Calculated properties

Q: What does diffusion Monte Carlo on cohesion (with LDA's fixed nodes) give for ordered CaSe₀.₂₅S₀.₇₅ in Pm3̄m, No. 221?
A: The cohesive energy by diffusion Monte Carlo is 4.71 eV per atom.

Q: What does DFT-r2SCAN give for CaC₅H₂O₄N₂·H₂O in P2₁/c, No. 14?
A: The volume is 10 Å³/atom.
When it is measured, the volume is 9.88 Å³/atom (295 K, diffraction).

Task: estimate the AMSET (on r2SCAN's bands) result for Bi₃S₆Sb in P2₁/m, No. 11 (light: 450, lifetime: 1, gap: HSE06, bands: semilocal).
Answer: mobility of electrons in the cell 23.6 cm²/(V s) and mobility of holes in the cell 5.4 cm²/(V s)

Q: What does r2SCAN+rVV10 give for ClI₂Sc in C2/m, No. 12?
A: The volume is 35 Å³/atom.

Task: estimate the DFT-r2SCAN result for Sr3CrS5 in P63/mcm.
Answer: density 3.97 g/cm³, energy above competing phases 110 meV/atom, cohesive energy 4.44 eV/atom and states at Fermi level 0.07 per eV per atom

Q: What does DFT-HSE06 give for LiLa4CuO8 in Cmmm?
A: The theoretical band gap is 2.6 eV.

Task: estimate the DFT-r2SCAN result for double perovskite Ba₂O₆SbY.
Answer: volume 15 Å³/atom

Task: estimate the DFT-HSE06 result for CdCu₂GeSe₂Te₂ in Fmm2, No. 42.
Answer: theoretical least direct gap 0.58 eV and theoretical band gap with spin-orbit coupling 0.46 eV

Q: What does PBEsol+DMFT at 600 K give for FeN in F-43m?
A: The magnetic ions' share of the states at the poorer edge of the gap by DMFT, taken as 0 if there is no gap or a wide band sets it is 61 %.

Q: What does r2SCAN+rVV10 give for barium bromate in C2/c, No. 15?
A: The energy of formation is -0.8 eV/atom.
As measured, it has a formation enthalpy of -752.7 kJ/mol (compiled standard thermochemical table).

Task: estimate the the RPA on formation and cohesion (on r2SCAN's orbitals) result for CZnZr₂ in P6₃/mmc, No. 194 (remark: from hcp Zr).
Answer: formation energy by the RPA -0.582 eV per atom

Q: What does r2SCAN+U+rVV10 give for the (10-14) surface of ilmenite-type ZnTiO3 in R-3?
A: The surface energy is 1.1 J/m2.

Task: estimate the DFT-HSE06 result for P2-sodium cobalt oxide in P6₃/mmc, No. 194.
Answer: theoretical band gap 4.0 eV

Q: What does AMSET (on r2SCAN's bands) give for ordered Hg₀.₂₅Zn₀.₇₅Te in Pmn2₁, No. 31?
A: The mobility of electrons in the cell is 700.5 cm²/(V s) and the mobility of holes in the cell is 57.8 cm²/(V s).

Task: estimate the r2SCAN+rVV10 result for Mg₃SSe₂ in Cc, No. 9.
Answer: bulk modulus 54 GPa

Task: estimate the DFT-r2SCAN result for Fe₁₄GaGe in Cmmm, No. 65.
Answer: net moment 2.3 μB/atom

Task: estimate the r2SCAN+rVV10 result for Bi₈S₃(0001) surface in R3̄m, No. 166.
Answer: surface energy 0.3 J/m2

Q: What does r2SCAN+rVV10 give for AsCuNa₂(110) surface in Cmcm, No. 63?
A: The surface energy is 0.6 J/m2.

Q: What does DFT-r2SCAN give for calcium tin oxide(121) surface in Pnma, No. 62?
A: The surface energy is 1.4 J/m2.

Q: What does r2SCAN+rVV10 give for Ga2SnTe in I-42d?
A: The bulk modulus is 47 GPa.

Q: What does DFT-r2SCAN give for caesium hypophosphite in Pnma, No. 62?
A: The energy of formation is -1.4 eV/atom.

Task: estimate the DFT-r2SCAN result for Co₆Mn₅Si in Immm, No. 71.
Answer: net moment 1.8 μB/atom

Task: estimate the DFT-r2SCAN result for AgHf₂Pd₃Zr₆ in P4/mmm, No. 123.
Answer: energy of formation -0.4 eV/atom

Task: estimate the DFT-r2SCAN result for rubidium hexafluoroniobate(V) in R3̄, No. 148.
Answer: shear modulus 10 GPa and Young's modulus 25 GPa